Q: What does r2SCAN+D4 give for 2H beta-GaSe?
A: The computed bandgap energy is 1.30 eV.
Experimentally, it has a band gap of 2.09 eV (hexagonal).

Q: What does HSE06@PBE give for Ga3Al2P5 (space group Cm, monoclinic) (uniaxial strain ε = -3% along [100])?
A: The computed bandgap energy is 1.91 eV.

Task: estimate the GW (G₀W₀@PBE) result for LaOI (space group P4/nmm, tetragonal).
Answer: computed bandgap energy 5.42 eV
Measurements on LaOI (P4/nmm) find an optical gap of 4.82 eV (powder, diffuse reflectance edge).

Task: estimate the GW (G₀W₀@PBE) result for Na2CuClBr2 (space group P3m1, trigonal).
Answer: computed bandgap energy 2.73 eV